| Compound | Symmetry | Functional | Result | measured |
|---|---|---|---|---|
| Zn2RbAsTe | P3m1, No. 156 | DFT-HSE06 | calculated minimum direct band gap 1.30 eV; mass per unit volume 4.93 g cm⁻³; decomposition energy ΔE_d (compound minus competing phases) 8 meV/atom | - |
| LiSCN | C2/m, No. 12 | r2SCAN+rVV10 | calculated minimum direct band gap 3.99 eV | - |
| VLi2O2N | Cmcm, No. 63 | DFT-HSE06 | calculated minimum direct band gap 3.73 eV | - |
| LiH | Fm-3m, No. 225 | DFT-HSE06 | calculated minimum direct band gap 3.97 eV | - |
| chalcopyrite InCuTe2 | - | DFT-HSE06 | calculated minimum direct band gap 1.04 eV; mass per unit volume 5.89 g cm⁻³; decomposition energy ΔE_d (compound minus competing phases) -78 meV/atom | band gap = 0.96 eV, density = 6.1 g/cm³ (chalcopyrite) |
| SnNaI3 | R3c, No. 161 | DFT-HSE06 | calculated minimum direct band gap 1.93 eV | - |
| LuSbO3 | P4/nmm, No. 129 | r2SCAN+rVV10 | calculated minimum direct band gap 1.24 eV | - |
| β-BiI | C2/m | DFT-HSE06 | calculated minimum direct band gap 1.24 eV | band gap = 0.14 eV (ARPES on cleaved) |
| AuAgS | P2_1/m, No. 11 | DFT-HSE06 | calculated minimum direct band gap 0.85 eV; bandgap calculated with spin–orbit coupling (SOC) 0.74 eV | - |
| CsSb3O4I2 | P1, No. 1 | DFT-HSE06 | calculated minimum direct band gap 3.04 eV | - |
| Cr2NiSe2S2 | C2/m, No. 12 | DFT-HSE06 | calculated minimum direct band gap 1.70 eV; mass per unit volume 5.14 g cm⁻³ | - |
| Sr2CO6Se | P2_1/m, No. 11 | DFT-PBEsol | calculated minimum direct band gap 4.30 eV | - |